Calculations on AgCuScY in P4mm, #99 with PET-MAD-S 1.6 (machine-learned potential) yield a volume of 20.4 Å³ per atom.
Calculations on NbS2Se4Sn2 in P3m1, #156 with r2SCAN+rVV10 yield a volume of 23.8 Å³ per atom.
With vdW-DF-cx, we obtain for TiTaCu in P4/nmm (at 9 GPa) a volume of 14.5 Å³ per atom.
With rVV10, we obtain for CSnSr in P4/nmm, #129 a volume of 23.7 Å³ per atom.
With rigid-ion Morse (force field), we obtain for Ba2O8Sr4Zr in I4/mmm, #139 a volume of 18.9 Å³ per atom.
Calculations on Al2C in P63/mmc with HSE06 yield a volume of 13.1 Å³ per atom.
With LDA, we obtain for Ga3InP4 in P3m1, #156 a volume of 21.1 Å³ per atom.
Calculations on Cd3Hg2Te5 in Imm2, #44 with r2SCAN+D3(BJ)-ATM yield a volume of 34.8 Å³ per atom.
Calculations on O2Sr in Immm, #71 with HSE06 yield a volume of 15.3 Å³ per atom. Experiment gives O2Sr (I4/mmm) a volume of 13.76 Å³/atom (diffraction).
With vdW-DF-C09, we obtain for Cu3O in P-31m, #162 a volume of 10.7 Å³ per atom.
With AM05, we obtain for LaAuCdSb2 in P3m1 a volume of 29.3 Å³ per atom.
With r2SCAN+SOC, we obtain for Hg2MgSSe2 in P3m1, #156 a volume of 27.0 Å³ per atom.
Calculations on CdPbTeO6 in P312 with r2SCAN+rVV10 yield a volume of 13.3 Å³ per atom.
Calculations on Cd2S2SeTeZn2 in Cm, #8 with Stillinger-Weber (force field) yield a volume of 25.1 Å³ per atom.
Calculations on AlGa2InO6 in P1, #1 with MACE-MPA-0 (machine-learned potential) yield a volume of 10.7 Å³ per atom.
Calculations on COTi2 in R3m, #160 with OFR2 yield a volume of 10.0 Å³ per atom.
Calculations on Al4Sb2SnTe in I-42m, #121 with r2SCAN yield a volume of 29.9 Å³ per atom.
Calculations on GeSe2 in C222, #21 with PBEsol+D3(BJ) yield a volume of 23.7 Å³ per atom.
With HSE06, we obtain for Mo2Ta2V in R-3m, #166 a volume of 15.9 Å³ per atom.
With PET-MAD-S 1.6 (machine-learned potential), we obtain for Mg2STe3Zn2 in Pmm2, #25 (+3% uniaxial strain along [100]) a volume of 28.6 Å³ per atom.
With r2SCANh, we obtain for CdHgTe2 in Pmn21, #31 a volume of 36.9 Å³ per atom.
Calculations on MgMoN2 in P63/mmc, #194 (-2% uniaxial strain along [0001]) with TM yield a volume of 9.5 Å³ per atom. Experimentally, unstrained MgMoN2 (P63/mmc) has a volume of 9.68 Å³/atom (298 K, diffraction).
With PET-OMat-S (machine-learned potential), we obtain for BiMg2O6Y in R3, #146 a volume of 12.6 Å³ per atom.
With MEAM (force field), we obtain for AlN (-1.2% biaxial strain in the (10-10) plane) a volume of 10.3 Å³ per atom. Measurements on unstrained AlN (P63mc) find a volume of 10.43 Å³/atom (diffraction).
With r2SCAN+D3(BJ), we obtain for P2Se3 in P-3m1, #164 a volume of 20.9 Å³ per atom.
With AM05, we obtain for MgRh5 in P-62m, #189 a volume of 13.8 Å³ per atom.
With SevenNet-l3i5 (machine-learned potential), we obtain for AsFe4Sb in Imma, #74 (remark: doubtful: it relaxed to a cell whose proportions differ from the given one's by over 8%) a volume of 14.6 Å³ per atom.
Calculations on Cu2PdSn4 in R-3m, #166 with r2SCAN yield a volume of 20.4 Å³ per atom.
With SCAN, we obtain for B2 VRu in Pm-3m a volume of 13.3 Å³ per atom. In experiments on it, the volume is 13.37 Å³/atom (diffraction).
Calculations on GeNi2Sc2 in Immm, #71 (+2% biaxial strain in the (010) plane) with HSE06 yield a volume of 16.0 Å³ per atom.
With revPBE0, we obtain for BiIn2Sb in I-42d, #122 a volume of 37.2 Å³ per atom.
Calculations on Mg2CdTe3 in Cmc21 with PET-MAD-S 1.6+D3(BJ) (machine-learned potential) yield a volume of 33.6 Å³ per atom.